Bi3Re3O11 (Pn-3): theory against experiment

### Band gap
| source | value | notes |
|---|---|---|
| r²SCAN | 0.00 eV | calculated |
| measured | 0 eV | KSbO3-type cubic, metallic, no gap |